Calculated properties

According to PET-OMat-S (machine-learned potential), orthorhombic Nb2TiVO8 [Pmmm] has a mean atomic volume of 11.6 A^3/atom.
At the HSE06@PBE level, Cd2ZnTe3 [Imm2] (-2% biaxial strain in the (010) plane) shows a theoretical E_g^dir of 1.571 eV.
According to WC, a sheet of GeBiSbTe4 has an ionisation energy of 5.04 eV.
According to r2SCAN meta-GGA, hexagonal ZrSiC2 [P6_3mc] (-2.25% uniaxial strain along [0001], other dimensions held) has a static dielectric constant κ of 17.3.
According to DFT-LDA, orthorhombic PtSi has a mean atomic volume of 14.8 A^3/atom. As measured, it has a volume of 14.95 Å³/atom (diffraction).
According to DFT (PBEsol), MnZn [Pm-3m] has an average DOS within approximately ±0.2 eV of the Fermi level of 0.514 states/eV per atom, an average electron speed at the Fermi level of 2.812 10⁵ m/s and a maximum spin magnetic moment on a single atom of 2.787 μ_B. Experiment gives Mn0.50Zn0.50 (alloy, β1, CsCl type, Pm-3m) an ordered moment of 3.4 μB (for Mn, canted, total Mn moment, neutron diffraction).
According to DFT (PBE), trigonal InAl3P4 [P3m1] (+3% biaxial strain in the (11-20) plane) has a conduction-band effective mass of 0.41 mₑ.
At the AM05 level, α-quartz SiO2 [P3221] (-1% uniaxial strain along [0001]) shows a mean atomic volume of 12.3 A^3/atom. When unstrained SiO2 (P3221) is measured, the volume is 12.55 Å³/atom (diffraction).
According to DFT (PBEsol), a sheet of CdI2 (+3% biaxial strain in its plane) has an ionisation energy of 6.49 eV.
According to MACE-MPA-0 (machine-learned potential), monoclinic CsGeBrI2 [Cm] has an isotropic shear modulus μ (Hill approximation) of 5.32 GPa, a Young's modulus (Voigt–Reuss–Hill average) of 13.79 GPa, a VRH Poisson's ratio of 0.295, an aggregate compressional wave velocity V_P of 2.129 km s⁻¹, a speed of sound (shear waves, polycrystal) of 1.147 km s⁻¹ and a Debye temperature derived from elastic moduli of 107.8 K.
At the GFN1-xTB (tight binding) level, rutile TiO2 [P42/mnm] (+1% biaxial strain in the (001) plane, other dimensions held) shows a strain energy of 1.648 meV per atom and a mean in-plane stress (negative in compression) of 2.787 GPa.
According to MACE-MPA-0 (machine-learned potential), tetragonal Hg5Se4Te [I-4m2] (+0.5% uniaxial strain along [100]) has a strain energy of 0.096 meV per atom and a uniaxial normal stress (compression negative) of 0.189 GPa.
At the PET-MAD-S 1.6 (machine-learned potential) level, Cu4SnP4 [P-43m] (remark: without LO-TO splitting) shows a top zone-centre optical mode of 397 1/cm.
According to DFT-LDA, orthorhombic Cu5NiSn2 [Pmm2] (+1.6% uniaxial strain along [010], other dimensions held) has an average DOS within approximately ±0.2 eV of the Fermi level of 0.359 states/eV per atom.
At the PW91 level, half-Heusler HfNiSi shows a mean atomic volume of 16.2 A^3/atom.
According to DFT (PBEsol), tetragonal PtCu2 [I4/mmm] has an average DOS within approximately ±0.2 eV of the Fermi level of 0.369 states/eV per atom and an average electron speed at the Fermi level of 7.881 10⁵ m/s.